First-principles data

DFT (PBEsol) gives a F dopant on an O site (F(O)) (site 5 of 5) in Al2GeSiO7 (Cm, #8) (7.14% F substitution) (remark: doubtful: differences from other cells or methods may come from unequal k-meshes, smearings or other settings) a largest spin moment on one atom of 0.171 μB.
HSEsol predicts that scacchite (MnCl2) (remark: not the ground state) has a largest spin moment on one atom of 4.554 μB.
DFT-LDA predicts that AgCrS2 (R3m) has a largest spin moment on one atom of 3.189 μB. Experiment gives it an ordered moment of 2.66 μB (for Cr, 1.5 K, neutron powder diffraction).
SCAN predicts that ordered Ge0.5Si0.5CrTe3 (R3, #146) has a largest spin moment on one atom of 3.294 μB.
DFT (PBEsol) predicts that a N dopant on an O site (N(O)) in inverse perovskite K3AuO (1 out of 7) (remark: doubtful) has a largest spin moment on one atom of 0.652 μB.
DFT (PBEsol) predicts that a neutral Ca vacancy in CsCaBr3 (P63/mmc) (30-atom cell) (remark: doubtful: the cell's symmetry or starting geometry may have kept it from a lower structure) has a largest spin moment on one atom of 0.190 μB.
LAK predicts that a sheet of ScFeCl6 (R3, #146) (1-layer) has a largest spin moment on one atom of 4.057 μB.
DFT (PBE) gives O3-KCrS2 a largest spin moment on one atom of 2.970 μB. Experiment gives it an ordered moment of 3.04 μB (powder, for Cr, neutron diffraction).
HSE03 gives CrTaO4 (I4_1md, #109) a largest spin moment on one atom of 2.882 μB.
SCAN predicts that calcite-type TiBO3 has a largest spin moment on one atom of 0.944 μB.
DFT (PBEsol) predicts that InTiF4 (P-43m, #215) has a largest spin moment on one atom of 0.865 μB.
LDA+U predicts that Co3ZnF8 (P2/m, #10) has a largest spin moment on one atom of 2.725 μB.